| Formula | Symmetry | System | Functional | Remark | Result | experiment |
|---|---|---|---|---|---|---|
| tetragonal niobium zirconium chromium nitride NbZrCrN3 | I4mm | +1% (001) biaxial strain, out-of-plane dimension fixed | PBE | - | calculated band gap 0.00 eV | - |
| rhombohedral ZnPbSeTe | R3m | - | AM05 | - | volume 26.0 Å³/atom | - |
| rhombohedral GaSbTe3 | R3m | - | PBE+D3(BJ) | - | density of states within about 0.2 eV of the Fermi level 0.333 states/eV per atom | - |
| trigonal Al4Te2SeS | P3m1 | biaxially strained by +0.8% in the (0001) plane | GW (G₀W₀@PBEsol) | - | calculated smallest direct gap 1.835 eV | - |
| tetragonal CoNa5SO2 | P4/mmm | biaxially strained by -1.5% in the (001) plane | revTPSS | - | largest spin moment on one atom 1.767 μB | - |
| tetragonal GaInSeTe | P42/mcm | - | PW91 | doubtful: it includes the strain energy of another functional's geometry | formation energy -0.42 eV/atom | - |
| orthorhombic tantalum tungsten molybdenum phosphide Ta2WMoP4 | Pmm2 | ε_[100] = -0.5%, uniaxial | PET-OMAD-S (machine-learned potential) | - | volume 14.7 Å³/atom | - |
| L10 FeNi | P4/mmm | ε_[100] = +0.5%, uniaxial | LDA | - | volume 10.3 Å³/atom | unstrained FeNi (P4/mmm): volume 11.49 Å³/atom (diffraction) |
| monoclinic ordered Si1.5Ge0.5C | Cm | at a pressure of 6 GPa | GFN1-xTB (tight binding) | - | calculated band gap 0.00 eV | - |
| Cu4In3Sn | Pmm2 | - | r2SCAN | - | formation energy 0.03 eV/atom | - |
| rhombohedral ordered ZnSe0.5Te0.5 | R3m | ε_[0001] = +3%, uniaxial | r2SCAN | - | lattice constant a 4.141 Å; lattice constant c 21.01 Å; density 5.388 g/cm³; mean distance to the nearest neighbour 2.523 Å; shortest distance from Se to its first shell of neighbours 2.483 Å; longest distance from Se to its first shell of neighbours 2.522 Å | - |
| TiSSe | - | sheet | PBEsol | - | work function 5.48 eV | - |
| trigonal ordered Sn0.5Si0.5C | P3m1 | biaxially strained by -0.75% in the (0001) plane | PBEsol | - | lattice constant a 3.290 Å; lattice constant c 5.497 Å; density 5.505 g/cm³; mean distance to the nearest neighbour 1.947 Å; shortest distance from Sn to its first shell of neighbours 2.088 Å; longest distance from Sn to its first shell of neighbours 2.194 Å | - |
| cubic Laves phase Al2Ca | - | at a pressure of 0.5 GPa | PBEsol | - | volume 20.8 Å³/atom | Al2Ca (Fd-3m) at ambient pressure: volume 21.49 Å³/atom (diffraction) |
| niobium tungsten sulfide NbWS4 | - | 2D form | GFN1-xTB (tight binding) | without LO-TO splitting | highest zone-center phonon frequency 412 cm-1 | - |
| monoclinic ordered RuGe0.25Si0.75 | P21 | - | SevenNet-l3i5 (machine-learned potential) | - | lowest optical phonon at the zone centre (negative if imaginary) 74.06 cm⁻¹ | - |
| orthorhombic barium europium mercury sulfide BaEuHg2S4 | Pmc21 | - | PBE+U | - | volume 27.3 Å³/atom | - |
| AlN (aluminium nitride) | - | ε_[0001] = -2%, uniaxial | PBE+D2 | - | lowest optical phonon at the zone centre (negative if imaginary) 230.5 cm⁻¹ | - |
| monoclinic GeC3O8 | C2 | biaxially strained by +4.5% in the (001) plane | PBEsol | - | volume 9.4 Å³/atom | - |
| Pb2SbNbO6 | Amm2 | -1% biaxial strain in the (010) plane | PBE | - | calculated band gap 1.57 eV | - |
| Sr2TiSnO6 | P4/m | - | PW91 | - | mean electron effective mass 0.43 m_e | - |
| hexagonal MoWS2Se2 | P-6m2 | - | PBE+D3(BJ) | doubtful | static dielectric constant 13.5 | - |
| Nb | Im-3m | -1.5% biaxial strain in the (001) plane | r²SCAN+SOC | - | volume 17.8 Å³/atom | unstrained Nb (Im-3m): volume 17.98 Å³/atom (diffraction) |
| cubic cesium rubidium zirconium chloride CsRbZrCl6 | F-43m | - | SevenNet-0 (machine-learned potential) | - | volume 33.2 Å³/atom | - |